{"compound": "orthorhombic Ni5Pt3MnFe3", "space_group": "Pmmm", "method": "PBEsol", "formation energy [eV/atom]": -0.1}
{"compound": "B2 caesium chloride", "system": "+1.5% equibiaxial strain in (001)", "expt.": "CsCl (Pm-3m): highest zone-centre phonon 101 cm⁻¹ (film, far-infrared transmission)", "method": "PET-OMat-S (machine-learned potential)", "remark": "without LO-TO splitting", "highest zone-center phonon [cm-1]": 67}
{"compound": "orthorhombic SnTiPb2O6", "space_group": "Pmm2", "method": "SevenNet-l3i5 (machine-learned potential)", "remark": "without LO-TO splitting", "highest zone-center phonon [cm-1]": 669}
{"compound": "Sn4STe7", "space_group": "P3m1", "system": "on the lattice of Mo4STe7", "method": "rev-vdW-DF2", "theoretical band gap [eV]": 0.0}
{"compound": "VTiSe2Te2", "system": "two-dimensional crystal, -1% in-plane biaxial strain", "method": "PBEsol", "mean distance to the nearest neighbour [Å]": 2.551, "height between the outermost atoms [Å]": 3.355, "shortest distance from Ti to its first shell of neighbours [Å]": 2.484, "longest distance from Ti to its first shell of neighbours [Å]": 2.760}
{"compound": "rhombohedral Ge3Sn3N8", "space_group": "R-3m", "method": "WC", "theoretical band gap [eV]": 0.5}
{"compound": "Al", "space_group": "Fm-3m", "system": "+2% uniaxial strain along [111], other dimensions held", "method": "EAM (force field)", "energy relative to the unstrained cell [meV/atom]": 2.490, "uniaxial stress, positive in tension [GPa]": 2.434}
{"compound": "tetragonal ZrTaBa2O6", "space_group": "P4/mmm", "system": "fixed Ba2TaRuO6 cell", "method": "PBEsol", "mean distance to the nearest neighbour [Å]": 2.167, "mean distance from the Zr site to its 6 nearest neighbours [Å]": 2.031}
{"compound": "cubic In4SbP3", "space_group": "P-43m", "method": "r2SCAN", "lowest optical phonon at the zone centre (negative if imaginary) [cm⁻¹]": 56.40}
{"compound": "corundum-type indium sulphide", "expt.": "a = 6.561, c = 17.57 Å (diffraction); In2S3 (β, I41/amd): density 4.63 g/cm³ (300 K)", "method": "PBEsol", "lattice constant a [Å]": 6.566, "lattice constant c [Å]": 17.58, "density [g/cm³]": 4.946, "mean distance to the nearest neighbour [Å]": 2.555}
{"compound": "Cs2Au2Br3Cl3", "space_group": "Fmm2", "system": "-3.6% biaxial strain in the (100) plane", "method": "PBE", "volume [Å³/atom]": 34}
{"compound": "monoclinic Ti3ZrO8", "space_group": "C2/m", "system": "+2% equibiaxial strain in (001)", "method": "PET-MAD-S 1.6 (machine-learned potential)", "energy relative to the unstrained cell [meV/atom]": 8.515, "mean in-plane stress, positive in tension [GPa]": 6.290}
{"compound": "Pd2RuPtSi8", "space_group": "Pmm2", "method": "PET-OMat-S (machine-learned potential)", "shear modulus (Hill average) [GPa]": 9.48, "Young's modulus (Hill average) [GPa]": 27.81}
{"compound": "orthorhombic WMo3S8", "space_group": "Imm2", "system": "uniaxially strained by +1.5% along [100], zero transverse strain", "method": "PBE+D3(BJ)", "theoretical band gap [eV]": 0.8}
{"compound": "orthorhombic WNbO4", "space_group": "Cmmm", "system": "uniaxial strain ∥ [001]: +0.75%", "method": "PET-OMAD-S (machine-learned potential)", "volume [Å³/atom]": 11}
{"compound": "TaWSSe3", "space_group": "P3m1", "system": "-3.6% biaxial strain in the (11-20) plane", "method": "rev-vdW-DF2", "theoretical band gap [eV]": 0.0}
{"compound": "rhombohedral In2Ag3Ni3", "space_group": "R3m", "system": "pressurized to 20 GPa", "method": "r2SCAN", "density of states within about 0.2 eV of the Fermi level [states/eV per atom]": 0.457}
{"compound": "trigonal GeSi4C5", "space_group": "P3m1", "system": "fixed SnSi4C5 cell", "method": "PBEsol", "remark": "without LO-TO splitting", "highest zone-center phonon [cm-1]": 842}
{"compound": "orthorhombic TaNbSi2", "space_group": "Pmmm", "method": "LDA", "formation energy [eV/atom]": -0.3}
{"compound": "trigonal Zn5MgS3Se3", "space_group": "P3m1", "method": "HSE06@PBE", "theoretical smallest direct gap [eV]": 2.642}
{"compound": "trigonal SnZrS2Se2", "space_group": "P3m1", "method": "GW (G₀W₀@PBE)", "theoretical smallest direct gap [eV]": 1.800}
{"compound": "orthorhombic TiZrGe2", "space_group": "Pmma", "system": "strained +1.5% in shear between [010] and [001]", "method": "PBEsol", "mean distance to the nearest neighbour [Å]": 2.694, "shortest distance from Ge to its first shell of neighbours [Å]": 2.694, "longest distance from Ge to its first shell of neighbours [Å]": 3.069}
{"compound": "hcp Au", "space_group": "P63/mmc", "method": "MACE-MPA-0 (machine-learned potential)", "remark": "without LO-TO splitting", "highest zone-center phonon [cm-1]": 129}
{"compound": "hexagonal Hf2Ba2As3Br3", "space_group": "P-6m2", "method": "PET-OMat-S (machine-learned potential)", "elastic constant C11 [GPa]": 44.10, "elastic constant C12 [GPa]": 38.41, "elastic constant C13 [GPa]": 16.68, "elastic constant C33 [GPa]": 46.25, "elastic constant C44 [GPa]": -5.41}
{"compound": "hexagonal Co6ZrGe6", "space_group": "P6/mmm", "system": "ε_biax = +3% in the (0001) plane, all other strains zero", "method": "PET-MAD-S 1.6 (machine-learned potential)", "energy relative to the unstrained cell [meV/atom]": 24.61, "mean in-plane stress, positive in tension [GPa]": 9.517}
{"compound": "Ti4Ge3C", "space_group": "P-43m", "method": "PBEsol", "density [g/cm³]": 4.335, "mean distance to the nearest neighbour [Å]": 2.172, "lattice constant a [Å]": 5.445, "mean distance from the Ti site to its first shell of neighbours [Å]": 1.966}
{"compound": "trigonal ZnK2SiH8", "space_group": "P3m1", "method": "r2SCAN+D3(BJ)", "remark": "doubtful", "hole mass (harmonic mean over directions) [m_e]": 2.108}
{"compound": "triclinic Na4TeO5", "space_group": "P-1", "system": "-3.6% equibiaxial strain in (100)", "method": "PBE", "remark": "doubtful", "hole mass (harmonic mean over directions) [m_e]": 6.748}
{"compound": "monoclinic GaIn3N4", "space_group": "Pm", "system": "+1% equibiaxial strain in (001)", "method": "PBE", "lattice constant a [Å]": 5.719, "lattice constant b [Å]": 3.520, "lattice constant c [Å]": 6.020, "density [g/cm³]": 6.443, "mean distance to the nearest neighbour [Å]": 2.085, "shortest distance from Ga to its first shell of neighbours [Å]": 1.985}
{"compound": "orthorhombic palladium disulfide (PdS2)", "space_group": "Pbca", "system": "+1.6% equibiaxial strain in (010)", "method": "optB88-vdW", "density of states within about 0.4 eV of the Fermi level [states/eV per atom]": 0.189}
{"compound": "orthorhombic Ga2Tl2SeTe3", "space_group": "Fmm2", "method": "MACE-MPA-0 (machine-learned potential)", "volume [Å³/atom]": 32}
{"compound": "orthorhombic TlAsI4", "space_group": "Cmmm", "method": "revPBE+D3(BJ)", "volume [Å³/atom]": 41}